Simulation summary

Within DFT-PBE, germania (GeO$_2$) in C222$_1$, no. 20 (remark: doubtful) is found to have a m$_h$* (harmonic average over directions) of 4.363 mₑ.

Zn$_2$CdTe$_3$ in P3m1, no. 156 (uniaxial [1$\bar{1}$00] strain of +1%) was studied in DFT-PBE, where its lowest Γ-point phonon frequency excluding acoustic modes (imaginary reported as negative) equals 31.01 cm-1.

Within DFT-PBEsol, ZrN in P63/mmc (+0.8% biaxial strain in the (0001) plane) is found to have a lowest Γ-point phonon frequency excluding acoustic modes (imaginary reported as negative) of 175.4 cm-1.

Within r²SCAN+rVV10, Na2TaNbO6 in P4/mmm (remark: doubtful) is found to have a m$_h$* (harmonic average over directions) of 1.619 mₑ.

Within DFT-PBEsol, ordered Hf$_{0.25}$Zr$_{0.75}$O$_2$ in C2/m, no. 12 (P = 16 GPa) is found to have an electron effective mass m* of 0.71 mₑ.

Bi2Te3 in R-3m (-0.8% biaxial strain in the (0001) plane) was studied in GFN1-xTB (tight binding), where its lowest Γ-point phonon frequency excluding acoustic modes (imaginary reported as negative) equals 45.66 cm-1.

Sb2IrAlO6 in Pmm2 was studied in rev-vdW-DF2, where its heat of formation equals -1.43 eV per atom.

Within DFT-PBE, Y$_2$GeSiO$_7$ in Cm, no. 8 ((010) biaxial strain, ε = -1.5%) is found to have a mean atomic volume of 13.7 Å3/atom.

HfPb$_3$F$_{10}$ in Pmmm, no. 47 was studied in PET-MAD-S 1.6 (machine-learned potential) (remark: without LO-TO splitting), where its highest Γ-point phonon frequency equals 523 cm-1.

Sc$_2$GaN$_3$ in P$\bar{3}$m1, no. 164 was studied in mBJ, where its calculated E$_g$ (direct) equals 2.845 eV.

Within GW (G0W0 from LDA), w-boron nitride in P6$_3$mc, no. 186 ((11$\bar{2}$0) biaxial strain, ε = +1%) is found to have a calculated E$_g$ (direct) of 10.27 eV. As measured, BN (hexagonal (layered), P63/mmc) has a smallest direct gap of 6.42 eV (film, 300 K, photocurrent excitation spectroscopy).

Within revPBE, MoNbHf$_2$Si$_4$ in Pmmm, no. 47 is found to have an electronic DOS in a window of about ±0.2 eV centered on the Fermi energy of 0.633 states/eV per atom.

SnCdPSb in R3m, no. 160 was studied in PET-OMat-S (machine-learned potential), where its lowest Γ-point phonon frequency excluding acoustic modes (imaginary reported as negative) equals 41.87 cm-1.

NaSb in P21/c (+1.5% uniaxial strain along [100]) was studied in DFT-PBE, where its lattice parameter along the a axis equals 6.899 Å, its unit-cell parameter b equals 6.388 Å, its c-axis length equals 12.56 Å, its crystal density equals 3.937 g/cm^3, its mean nearest-neighbor separation equals 3.080 Å and its minimum first-shell distance around Sb equals 2.894 Å. Measurements on NaSb (P21/c) find a = 6.8, b = 6.34, c = 12.48 Å (experimental cell quoted from Crystal Structures 1, on the paper's own axes). Measurements on unstrained NaSb (P21/c) find a density of 4.03 g/cm³ (X-ray).

Within DFT-PBE, SnGeSi$_4$O$_{12}$ in C2, no. 5 is found to have a minimum first-shell distance around Si of 1.625 Å and a maximum first-shell bond length around silicon of 1.646 Å.

Within SevenNet-0 (machine-learned potential), Pt$_3$Cu$_2$ in P$\bar{3}$m1, no. 164 is found to have a mean atomic volume of 15.5 Å3/atom.

ordered W$_{0.5}$Mo$_{0.5}$O$_3$ in P4/mmm, no. 123 (P = 8 GPa) was studied in vdW-DF-cx, where its electronic DOS in a window of about ±0.2 eV centered on the Fermi energy equals 0.099 states/eV per atom.

hafnia (HfO$_2$) in Pbcn, no. 60 was studied in SCAN, where its electron effective mass m* equals 0.98 mₑ.

Within DFT-r2SCAN, ZnCdSSe in P3m1, no. 156 (P = 6 GPa) is found to have a lowest Γ-point phonon frequency excluding acoustic modes (imaginary reported as negative) of 33.13 cm-1.

Within MACE-MPA-0 (machine-learned potential), SnCrCu$_2$S$_4$ in I$\bar{4}$2m, no. 121 (remark: doubtful: it relaxed to a cell whose proportions differ from the given one's by over 8%) is found to have a heat of formation of -0.34 eV per atom.

ordered Ba₀.₅Ca₀.₅ZrO₃ in P4/mmm, no. 123 was studied in DFT-PBEsol, where its crystal density equals 5.316 g/cm^3, its mean nearest-neighbor separation equals 2.229 Å, its lattice parameter along the a axis equals 4.146 Å, its c-axis length equals 8.286 Å and its average nearest-neighbor distance at the 12-coordinate Ca site equals 2.890 Å.

Fe$_4$KCsAs$_4$ in Cmmm, no. 65 (uniaxial [100] strain of -2.25%) was studied in DFT-PBE, where its lattice parameter along the a axis equals 5.191 Å, its unit-cell parameter b equals 15.22 Å, its c-axis length equals 5.315 Å, its crystal density equals 5.498 g/cm^3, its mean nearest-neighbor separation equals 2.578 Å and its minimum first-shell distance around Fe equals 2.342 Å.

ordered WS$_{0.5}$Se$_{1.5}$ in P$\bar{6}$m2, no. 187 (P$\bar{6}$m2 chemical order, 15% hetero-pairs) was studied in PBE+D3(BJ), where its calculated bandgap equals 0.63 eV.

Within PET-MAD-S 1.6 (machine-learned potential), Na$_2$KSbBr$_6$ in P4/m, no. 83 (remark: without LO-TO splitting) is found to have a highest Γ-point phonon frequency of 281 cm-1.

Sn$_2$GeSi$_3$N$_8$ in C2, no. 5 was studied in PBEsol+D3, where its calculated E$_g$ (direct) equals 1.849 eV.

ordered Ge$_{0.3}$Si$_{0.7}$ in R3m, no. 160 ((010) biaxial strain, ε = +1.6%) was studied in Tersoff (force field), where its elastic strain energy equals 6.211 meV/atom and its mean in-plane normal stress in the tension-positive convention equals 2.922 GPa.

Within PBE+D3(BJ)-ATM, ordered Sc$_{0.5}$In$_{0.5}$N in P4/mmm, no. 123 (uniaxial [001] strain of +1%) is found to have a mean atomic volume of 12.1 Å3/atom.

beta-gallium(III) oxide was studied in MS2, where its calculated bandgap equals 2.16 eV. As measured, Ga2O3 (C2/m) has a band gap of 4.6 eV (β).

ordered InP$_{0.5}$As$_{0.5}$ in P$\bar{4}$m2, no. 115 was studied in DFT-PBE, where its lowest Γ-point phonon frequency excluding acoustic modes (imaginary reported as negative) equals 57.59 cm-1.

Within DFT-PBE, tantala (Ta$_2$O$_5$) in Cm, no. 8 (uniaxial [001] strain of +3%) is found to have an electron effective mass m* of 2.35 mₑ.

Within DFT-PBE, Co$_2$Cu in P$\bar{3}$m1, no. 164 is found to have a total magnetic moment per atom of 1.09 μB per atom.

Within DFT-PBEsol, Mo$_6$NdS$_8$ in R$\bar{3}$, no. 148 is found to have a crystal density of 6.092 g/cm^3, a mean nearest-neighbor separation of 2.423 Å, a lattice parameter along the a axis of 8.990 Å, a c-axis length of 11.41 Å and an average distance from the S site to the atoms in its nearest-neighbour shell of 2.457 Å. Experiment gives it a = 9.1, c = 11.42 Å (rhombohedral, hexagonal axes).